DFT results

Formula	Symmetry	System	Theory	Remark	Result	experimental value
Co2 Mg1	P6$_{3}$/mmc, no. 194	(10$\bar{1}$0) surface plane, slab thickness = 8.2 Å	EAM (force field)	-	surface energy γ 1.08 J/m^2	-
Al4TeSe2S	P3m1	Br substituting for Se (site 2 of 2), 1 in 8	SevenNet-l3i5+D3(BJ) (machine-learned potential)	-	ΔE$_{sub}$ -0.05 eV	-
Ba1 H3 N1 O6 Sr1	P$\bar{6}$, no. 174	-	PBEsol	-	mass density 3.923 g/cm³; average nearest-neighbor distance 1.358 Å; unit-cell parameter a 6.747 Å; cell length c 3.629 Å; Sr–neighbour distance averaged over the 15 closest atoms 2.760 Å; Ba–neighbour distance averaged over the 15 closest atoms 2.907 Å	-
BiSb3Se2Te4	Cm	sheet, 1 layer	LDA	-	valence band maximum below the vacuum level 5.25 eV	-
NaTl	Fd-3m	(001) surface, 5.6 Å film	PBEsol	-	work function φ 2.89 eV	-
Ge2 Pd1 Pt1	Pmn2$_{1}$, no. 31	(100) surface plane, slab thickness = 7.3 Å	vdW-DF-cx	-	N(E) within ~0.4 eV of E$_{F}$ 0.461 states/eV per atom	-
Cl2 La1 Lu1 O2	Imma, no. 74	-	RPBE	-	volume 19.4 A^3/atom	-
Sc3Ga2N5	I4/mmm	-	PBE	-	volume 10.9 A^3/atom	-
Mo1 S1 Se1	Pnma, no. 62	2D sheet, 4L	HSE06@PBE	-	E$_{vac}$ − E$_{CBM}$ 3.77 eV	-
ordered Nb$_{0.5}$Ta$_{0.5}$TiO$_{4}$	C2/m, no. 12	-	PBEsol	-	total magnetic moment per atom 0.08 μ_B/atom	-
cubic AlP	-	(110) surface plane, slab thickness = 7.8 Å	r²SCAN	-	E$_{vac}$ − E$_{CBM}$ 4.27 eV	-
C1 Fe2 Si1 Th1	Cmcm, no. 63	-	r²SCAN	doubtful: it includes the strain energy of another functional's geometry	formation enthalpy -0.34 eV atom⁻¹	-
MoGeSi	I4mm	(110) surface, 6.9 Å film	rev-vdW-DF2	doubtful: it includes the strain energy of another functional's geometry	surface energy γ 2.13 J/m^2	-
Ge2 Pt1	Pnnm, no. 58	(010) surface plane, slab thickness = 6.2 Å	PBEsol	-	average nearest-neighbor distance 2.467 Å; film thickness measured between the outermost atomic centers 4.641 Å; separation of the closest pair of atoms 2.463 Å	-
norsethite BaMgC$_{2}$O$_{6}$	R$\bar{3}$m, no. 166	(11$\bar{2}$0) surface plane, slab thickness = 7.5 Å	PBEsol	-	valence band maximum below the vacuum level 6.46 eV	-
ordered W$_{0.5}$Mo$_{0.5}$S$_{2}$	P$\bar{6}$m2, no. 187	with +2% equibiaxial strain applied parallel to (0001)	PBE+D3(BJ)	-	unit-cell parameter a 3.213 Å; cell length c 12.02 Å	-
white tin (Sn)	-	(110) surface plane, slab thickness = 10.3 Å	LDA	-	work function φ 4.45 eV	Sn (I41/amd): work function 4.38 eV (average of many determinations)
NiAs-type NiBi	P63/mmc	-	MACE-MPA-0 (machine-learned potential)	-	volume 19.9 A^3/atom	-
D022 TaAl3	I4/mmm	Ti substituting for Ta, 1 in 9	PBEsol	-	unit-cell parameter a 3.828 Å; cell length c 8.514 Å; average nearest-neighbor distance at the 12-coordinate dopant site 2.798 Å; atomic volume change ΔΩ/Ω$_{0}$ -0.008 %	-
ordered Cd$_{0.5}$Zn$_{0.5}$S$_{0.5}$Se$_{0.5}$	P3m1, no. 156	(11$\bar{2}$0) surface plane, slab thickness = 8.2 Å	LDA	-	computed energy band gap 1.68 eV	Cd0.5Zn0.5S0.5Se0.5 (wurtzite, P63mc): band gap 2.43 eV (film, 300 K, optical transmission)
Bi2 Ge1 Te4	R$\bar{3}$m, no. 166	2D sheet, 2L	HSEsol	-	computed energy band gap 0.95 eV	bulk Bi2 Ge1 Te4 (R-3m): band gap 0.18 eV
Si3SnC2	P321	-	PBEsol	-	longitudinal sound speed in the polycrystalline material 7.738 km s⁻¹; shear sound speed (polycrystalline) 4.607 km s⁻¹; Debye temperature from elastic wave velocities 623.0 K	-
ordered Mg$_{0.25}$Cd$_{0.75}$S$_{0.25}$Se$_{0.75}$	R3m, no. 160	(11$\bar{2}$0) surface plane, slab thickness = 8.5 Å	SevenNet-l3i5 (machine-learned potential)	-	surface energy γ 0.33 J/m^2	-
AlGa5Te3Se3	-	sheet	PBEsol+D3(BJ)	doubtful	E$_{vac}$ − E$_{CBM}$ 3.60 eV	-
Pt1 Te1	P6$_{3}$/mmc, no. 194	(10$\bar{1}$0) surface plane, slab thickness = 11.0 Å	PBEsol	doubtful	N(E) within ~0.2 eV of E$_{F}$ 0.500 states/eV per atom	-
Ag2 Au4 Cu1 Ni1 Sn4	C2/m, no. 12	-	LAK	-	N(E) within ~0.4 eV of E$_{F}$ 0.376 states/eV per atom	-
Cu1 O1	P4$_{2}$/mmc, no. 131	-	PBE	-	N(E) within ~0.2 eV of E$_{F}$ 0.544 states/eV per atom; average band velocity magnitude at E$_{F}$ 3.063 10⁵ m/s	-
W4Se5S3	Cm	Bi substituting for Se (site 3 of 5), 1 in 10	PBE+D3(BJ)	-	unit-cell parameter a 26.26 Å; cell length b 3.234 Å; cell length c 5.592 Å; average nearest-neighbor distance at the 3-coordinate dopant site 2.876 Å; atomic volume change ΔΩ/Ω$_{0}$ 2.444 %	-
HfSe2	P21/c	(001) surface, 13.2 Å film	RPBE	-	computed E$_{g}$^dir 1.100 eV	bulk HfSe2 (1T, P-3m1): smallest direct gap 2.02 eV (reflectivity)
InAlO3	R3c	Pb substituting for In, 1 in 8	LAK	-	total spin magnetic moment of the cell 1 μ_B; largest local spin magnetic moment μ$_{spin}$ 0.263 μ_B	-
fluorite-type CoSi2	Fm-3m	(111) surface, 9.2 Å film	r²SCAN	-	N(E) within ~0.2 eV of E$_{F}$ 0.662 states/eV per atom	-
SnO2	P3221	-	HSE06@PBE	-	computed energy band gap 3.04 eV	SnO2 (rutile, P42/mnm): band gap 3.6 eV (direct, low temperature)